Simulation summary

Calculations on orthorhombic HoFeGe [Pnma, #62] with DFT (PBE) yield an a of 6.958 angstrom, a lattice parameter b of 4.230 angstrom and a c of 7.283 angstrom. With DFT-LDA, we obtain for HfZrN2 [P-6m2] (-1.6% biaxial strain in the (0001) plane) an a of 3.072 angstrom, a c of 5.427 angstrom, a crystallographic density D_x of 11.15 g/cc, a mean NN distance of 2.227 angstrom, a d_min(Zr–first shell) of 2.246 angstrom and a first-shell Zr bond distance (max.) of 2.246 angstrom. Calculations on rhombohedral HfZr₂Nb₂N₅ [R3m, #160] with r2SCAN meta-GGA yield an a of 3.186 angstrom, a c of 38.95 angstrom, a crystallographic density D_x of 8.972 g/cc, a mean NN distance of 2.237 angstrom, a d_min(Zr–first shell) of 2.253 angstrom and a first-shell Zr bond distance (max.) of 2.310 angstrom. Calculations on InGaAs2 [Cm] (+2.4% uniaxial strain along [100]) with DFT (PBE) yield an a of 22.49 angstrom, a lattice parameter b of 4.195 angstrom, a c of 7.329 angstrom, a crystallographic density D_x of 5.141 g/cc, a mean NN distance of 2.551 angstrom and a d_min(As–first shell) of 2.496 angstrom. Calculations on orthorhombic Ba₄La₂Co₆O₁₃ [Fmmm, #69] with PBE+U yield an a of 7.971 angstrom, a lattice parameter b of 8.239 angstrom and a c of 23.13 angstrom. Calculations on tetragonal Ga₂NP [P4̄m2, #115] with DFT (PBEsol) yield an a of 3.523 angstrom, a c of 4.954 angstrom, a crystallographic density D_x of 4.981 g/cc and a mean NN distance of 2.099 angstrom. Calculations on hexagonal Ti₆GaSb [P6̄m2, #187] with r2SCAN meta-GGA yield an a of 5.782 angstrom, a c of 4.689 angstrom, a crystallographic density D_x of 5.856 g/cc, a mean NN distance of 2.871 angstrom, a d_min(Sb–first shell) of 2.883 angstrom and a first-shell Sb bond distance (max.) of 2.891 angstrom. Calculations on trigonal ordered SnS₀.₇₅SeTe₀.₂₅ [P3m1, #156] (-1.5% uniaxial strain parallel to [0001]) with r2SCAN+D3(BJ) yield an a of 3.796 angstrom, a c of 24.44 angstrom, a crystallographic density D_x of 5.523 g/cc, a mean NN distance of 2.673 angstrom, a d_min(S–first shell) of 2.610 angstrom and a first-shell S bond distance (max.) of 2.614 angstrom. Calculations on CaOsO2Se [P4/mmm] (at 9 GPa) with DFT (PBE) yield an a of 3.859 angstrom, a c of 5.210 angstrom, a crystallographic density D_x of 7.303 g/cc, a mean NN distance of 2.225 angstrom, a d_min(Ca–first shell) of 2.729 angstrom and a first-shell Ca bond distance (max.) of 2.729 angstrom. With DFT-LDA, we obtain for SiGe5N8 [Pm] (+0.5% biaxial strain in the (001) plane) an a of 7.985 angstrom, a lattice parameter b of 3.059 angstrom, a c of 7.945 angstrom, a crystallographic density D_x of 4.979 g/cc, a mean NN distance of 1.804 angstrom and a d_min(N–first shell) of 1.731 angstrom. Calculations on SiGe [R3m] with DFT (PBEsol) yield an a of 3.922 angstrom, a c of 38.38 angstrom, a crystallographic density D_x of 3.925 g/cc, a mean NN distance of 2.388 angstrom, a d_min(Ge–first shell) of 2.399 angstrom and a first-shell Ge bond distance (max.) of 2.452 angstrom. With r2SCAN meta-GGA, we obtain for monoclinic ordered Hf₀.₂₅Ti₀.₇₅Si [P2₁/m, #11] (-2.25% uniaxial strain parallel to [100]) an a of 4.945 angstrom, a lattice parameter b of 3.683 angstrom, a c of 13.31 angstrom, a crystallographic density D_x of 5.950 g/cc, a mean NN distance of 2.485 angstrom and a d_min(Ti–first shell) of 2.546 angstrom. Calculations on MnNi2B2O6 [Pnnm] with PBE+U yield an a of 4.607 angstrom, a lattice parameter b of 5.581 angstrom and a c of 8.340 angstrom. Calculations on Si5Ge2CSn2 [Imm2] with DFT (PBEsol) yield an a of 3.853 angstrom, a lattice parameter b of 3.872 angstrom, a c of 27.87 angstrom, a crystallographic density D_x of 4.275 g/cc, a mean NN distance of 2.319 angstrom and a d_min(Ge–first shell) of 2.370 angstrom. Calculations on hexagonal MgMn₆Sn₆ [P6/mmm, #191] with DFT (PBE) yield an a of 5.444 angstrom and a c of 8.965 angstrom. Measurements on it find a = 5.517, c = 9.032 Å (powder, X-ray diffraction). With DFT (PBEsol), we obtain for monoclinic ordered Zr₀.₁₂₅Ti₀.₈₇₅N [P2/m, #10] (+3.6% uniaxial strain parallel to [001]) an a of 5.176 angstrom, a lattice parameter b of 2.975 angstrom, a c of 10.34 angstrom, a crystallographic density D_x of 5.707 g/cc, a mean NN distance of 2.107 angstrom and a d_min(N–first shell) of 2.074 angstrom.